Compound & Symmetry & Case & Functional & Remark & Volume [Å³ per atom] & lab value \\
\hline
trigonal Mg$_{3}$Hg$_{3}$S$_{5}$Se & P3m1, No. 156 & - & DFT-PBEsol & - & 25 & - \\
tetragonal Ba$_{2}$SnTiO$_{6}$ & P4/mmm, No. 123 & +1% uniaxial strain along [100] & PET-OMat-S (machine-learned potential) & - & 14 & - \\
HfSn3Se8 & Pmmm & - & SevenNet-l3i5 (machine-learned potential) & doubtful: it relaxed to a cell whose proportions differ from the given one's by over 8% & 27 & - \\
orthorhombic Cs$_{2}$Sn$_{2}$PtS$_{4}$ & Fmmm, No. 69 & - & DFT-PBEsol & - & 32 & - \\
SnPb5C4Ge2 & P3m1 & at 1 GPa & DFT-PBEsol & - & 21 & - \\
fcc elemental iron & - & - & AM05 & not the ground state; doubtful & 10 & volume 11.89 Å³/atom (diffraction) \\
InAlO3 & I4/mcm & - & DFT-PBEsol & - & 10 & - \\
hexagonal La$_{7}$Co$_{3}$ & P6$_{3}$mc, No. 186 & - & DFT-r2SCAN & - & 27 & - \\
hexagonal Mg$_{2}$SbSe$_{2}$ & P6$_{3}$/mmc, No. 194 & - & PBE+D3(BJ) & - & 24 & - \\
orthorhombic strontium pyroniobate & Cmc2$_{1}$, No. 36 & -0.5% biaxial strain in the (100) plane & DFT-PBEsol & - & 14 & unstrained Sr2Nb2O7 (Cmc21): volume 13.58 Å³/atom (diffraction) \\
B1 magnesium monosulfide & - & - & rev-vdW-DF2 & - & 18 & volume 17.61 Å³/atom (diffraction) \\
orthorhombic PtSn$_{4}$ & Ccce, No. 68 & -2% biaxial strain in the (001) plane & MACE-MPA-0 (machine-learned potential) & - & 24 & unstrained PtSn4 (Ccce): volume 23.39 Å³/atom (diffraction) \\
ScTaSbP & P63mc & - & MACE-MPA-0 (machine-learned potential) & - & 20 & - \\
trigonal CdPbSeTe & P3m1, No. 156 & - & DFT-PBEsol & - & 36 & - \\
hexagonal ordered Si$_{0.5}$Sn$_{0.5}$ & P6$_{3}$mc, No. 186 & - & revTPSS & - & 27 & - \\
monoclinic IrPtGeSi & Pm, No. 6 & +0.5% biaxial strain in the (010) plane & PET-OMat-S (machine-learned potential) & - & 16 & - \\
tetragonal Ti$_{2}$AuCu & P4mm, No. 99 & - & DFT (LDA) & - & 15 & - \\
calcite-type iron(III) borate & R$\bar{3}$c, No. 167 & +1.6% uniaxial strain along [0001] & MACE-MPA-0 (machine-learned potential) & not the ground state & 9 & unstrained FeBO3 (R-3c): volume 8.95 Å³/atom (diffraction) \\
orthorhombic MnFe$_{2}$Pt$_{2}$Ni$_{7}$ & Pmmm, No. 47 & +1% uniaxial strain along [001] & DFT-PBE & - & 12 & - \\
hexagonal In$_{2}$PCl & P$\bar{6}$m2, No. 187 & - & rev-vdW-DF2 & - & 34 & - \\
tetragonal Sr$_{2}$MnTl$_{2}$O$_{6}$ & I4/mmm, No. 139 & - & PBE+U & - & 15 & - \\
transjordanite (dinickel phosphide) & - & -2.4% uniaxial strain along [0001] & MACE-MPA-0 (machine-learned potential) & - & 11 & unstrained Ni2P (P-62m): volume 11.17 Å³/atom (diffraction) \\
In5P3As2 & Cm & - & DFT-r2SCAN & - & 27 & - \\
tetragonal Sr$_{2}$NbTiO$_{6}$ & P4/mmm, No. 123 & +4.5% biaxial strain in the (001) plane & DFT-PBEsol & - & 13 & - \\